Calculated properties

Within HSE12+SOC, YRu<sub>2</sub>GeSi (I4mm, No. 107) (+1% (001) biaxial strain) is found to have a mean atomic volume of 17.1 Å^3/atom.

Within PET-MAD-S 1.6 (machine-learned potential), ilmenite cadmium metastannate (R-3, No. 148) ((10-10) biaxial strain, ε<sub>∥</sub> = +2.4%, ε<sub>⊥</sub> = 0) is found to have a total energy per atom referenced to zero strain of 14.44 meV atom⁻¹ and an average in-plane stress (tensile positive) of 7.022 GPa.

When unstrained Mo2GaC (P63/mmc) is measured, the band gap is 0 eV (a metal, no gap). MAX-phase Mo<sub>2</sub>GaC (under uniaxial strain of -2% in the [1-100] direction) was studied in PBEsol+DMFT, where its calculated VBM–CBM gap equals 0.00 eV.

Within r²SCAN, Cs2Na2ZrS3Se (P1) is found to have a lowest zone-center optical phonon frequency (negative if imaginary) of 29.58 cm^-1, a one-third of the trace of the high-frequency dielectric tensor of 3.030 and a n<sub>avg</sub> (long-wavelength limit, mean over directions) of 1.741.

BaPt<sub>4</sub>Cd (F-43m, No. 216) (+2% (001) biaxial strain) was studied in PBEsol, where its mean atomic volume equals 19.3 Å^3/atom.

Within LDA, HgTl2Cl2 (I4/mmm) is found to have a mean atomic volume of 31.9 Å^3/atom.

Within r²SCAN, CaMgAgY (F-43m, No. 216) (under uniaxial strain of +1.2% in the [110] direction) is found to have a mean atomic volume of 26.4 Å^3/atom.

Na<sub>2</sub>HgGeSSe<sub>3</sub> (Cm, No. 8) was studied in PBEsol, where its m<sub>e</sub>* equals 0.14 mₑ.